Computed values

When GeSiO4 (Cmmm) is calculated with DFT (PBE), the cell volume per atom is 8.9 Å³/atom.
We ran DFT (PBE) on Ga4Sb3P (P-43m) and found that its cell volume per atom is 27.5 Å³/atom.
We ran DFT (PBE) on Mg2CuAuSn2 (P-4m2) and found that its cell volume per atom is 21.7 Å³/atom.
When NbNO (I41md) is calculated with DFT (PBEsol), the cell volume per atom is 13.0 Å³/atom. When NbNO (P21/c) is measured, the volume is 10.65 Å³/atom (diffraction).